DFT results

When NaTl-type NaIn is calculated with r2SCAN, the electron-phonon coupling constant λ is 0.232 and the electrons' mean free path at 300 K is 18.07 nm.
We ran PBEsol on Sr (Im-3m) and found that its electron-phonon coupling constant λ is 0.181 and its electrons' mean free path at 300 K is 27.26 nm.
We ran PBEsol on A15 Mo₃Al (Pm3̄n) (same cell size and shape as Mo₃Si) and found that its electron-phonon coupling constant λ is 0.265 and its electrons' mean free path at 300 K is 9.494 nm.
We ran r2SCAN on cubic Laves phase LuAl₂ (Fd3̄m) and found that its electron-phonon coupling constant λ is 0.353 and its electrons' mean free path at 300 K is 7.847 nm.
When WNb (Pm3̄m) (same cell size and shape as WMo) is calculated with r2SCAN, the electron-phonon coupling constant λ is 0.253 and the electrons' mean free path at 300 K is 19.61 nm.
When D022 TaAl₃ (biaxially strained by -3.6% in the (110) plane) is calculated with PBEsol (remark: doubtful), the electron-phonon coupling constant λ is 0.095 and the electrons' mean free path at 300 K is 38.59 nm.
When hcp Y (biaxially strained by -1.5% in the (112̄0) plane) is calculated with PBEsol, the electron-phonon coupling constant λ is 0.696 and the electrons' mean free path at 300 K is 2.195 nm. Experiment gives unstrained Y (α, P63/mmc) an electron–phonon coupling constant of 0.3.
When L12 ScGa₃ (biaxially strained by -2.25% in the (111) plane) is calculated with PBEsol (remark: doubtful), the electron-phonon coupling constant λ is 0.472. When unstrained ScGa3 (Pm-3m) is measured, the electron–phonon coupling constant is 0.45 (by McMillan's formula, inverted McMillan formula from Tc and the Debye temperature).
We ran r2SCAN on face-centered cubic Ir and found that its electron-phonon coupling constant λ is 0.429 and its electrons' mean free path at 300 K is 8.497 nm. Measurements on it find an electron–phonon coupling constant of 0.34 (by McMillan's formula).
We ran PBEsol on Ni3Si (Pm-3m) (at 6 GPa) (remark: doubtful) and found that its electron-phonon coupling constant λ is 0.104 and its electrons' mean free path at 300 K is 11.27 nm.
When TiAgCuAl (P4mm) is calculated with r2SCAN (remark: doubtful), the electron-phonon coupling constant λ is 0.346.
When TiNbMo₂ (Fm3̄m) is calculated with r2SCAN (remark: doubtful), the electron-phonon coupling constant λ is 0.768.